{"formula": "ordered Sb2S1.5Te1.5", "sg": "Cm", "xc": "revPBE+D3", "electron effective mass m* [m0]": 0.22}
{"formula": "Ba3TaTi2O9", "sg": "P-3m1", "case": "neutral Ba vacancy (V_Ba) (site 1 of 2), 30-atom cell, from the pure elements", "xc": "PBEsol", "remark": "doubtful: it includes the strain energy of another functional's geometry", "defect formation energy [eV]": 4.89}
{"formula": "CuAu-ordered GaP0.5As0.5", "case": "neutral Ga-on-As antisite (Ga_As), 32-atom cell, from the pure elements", "xc": "rSCAN", "remark": "doubtful: it includes the strain energy of another functional's geometry", "defect formation energy [eV]": 2.61}
{"formula": "antifluorite K2S", "case": "(111) surface plane, 4.2 Å film", "xc": "TPSS", "remark": "doubtful: it includes the strain energy of another functional's geometry", "specific surface energy [J m-2]": 0.15}
{"formula": "GaAl2P3", "sg": "P3m1", "case": "(11-20) surface plane, 5.8 Å film", "xc": "HSE06@PBE", "calculated E_g [eV]": 1.23}
{"formula": "post-perovskite CaPtO3", "case": "neutral O vacancy (V_O) (4-fold site), 30-atom cell", "xc": "PBE", "avg. 1NN radial relaxation around the defect (+ outward, − inward) [Å]": -0.057, "maximum host-atom displacement [Å]": 0.161}
{"formula": "HfNiSi", "sg": "F-43m", "case": "(110) surface plane, 6.1 Å film", "xc": "HSE06", "work function [eV]": 4.07}
{"formula": "LaPt2GeSi", "sg": "P4/nmm", "case": "(100) surface plane, 4.4 Å film", "xc": "PBE", "mean distance to the closest neighbouring atom [Å]": 2.559, "z_max − z_min of the slab's atomic positions [Å]": 2.798, "minimum distance between any two atoms [Å]": 2.455}
{"formula": "CsRbAu2Se2", "case": "(010) thin film, about 11 Å thick (on the ordered crystal's own axes)", "xc": "RPBE", "IP [eV]": 3.91}
{"formula": "BAlSb2", "sg": "R3m", "xc": "PBE+D4", "remark": "doubtful: it includes the strain energy of another functional's geometry", "heat of formation [eV/atom]": 0.35}
{"formula": "InAlN2", "sg": "Pmn21", "xc": "RPBE", "calculated widest band gap in the vicinity of the Fermi level [eV]": 1.008, "calculated energy gap between occupied and unoccupied states [eV]": 1.008, "measured": "Al0.5In0.5N (alloy, wurtzite, P63mc): optical gap = 2.56 eV (film, sputtered on sapphire, degenerate n-type 10^20-10^21 cm-3, Burstein-Moss shifted)"}
{"formula": "CrSBr", "sg": "Pmmn", "xc": "rVV10", "magnetic moment per atom [Bohr magnetons per atom]": 1.00, "measured": "saturation moment per atom = 0.9167 μB (orthorhombic layered van der Waals, single crystal, in a saturating field, magnetization)"}
{"formula": "delta-HfN", "case": "neutral N vacancy (V_N), 32-atom cell", "xc": "PBE", "avg. 1NN radial relaxation around the defect (+ outward, − inward) [Å]": -0.009, "maximum host-atom displacement [Å]": 0.028}
{"formula": "Ba2FeNbO6", "sg": "P4/mmm", "xc": "MACE-MPA-0 (machine-learned potential)", "remark": "not the ground state", "elastic modulus C44 [GPa]": 82.03, "ν_VRH": 0.264}
{"formula": "WMoAl10", "sg": "P312", "case": "Zn substituting for Al (site 4 of 5), 1 in 40", "xc": "PBEsol", "substitutional energy [eV]": 0.37}
{"formula": "InBP2", "sg": "R3m", "case": "Pb at the In position (Pb_In), 1 in 7", "xc": "r²SCAN", "D(E) averaged from about 0.4 eV below to about 0.4 eV above E_F [states/eV per atom]": 0.134}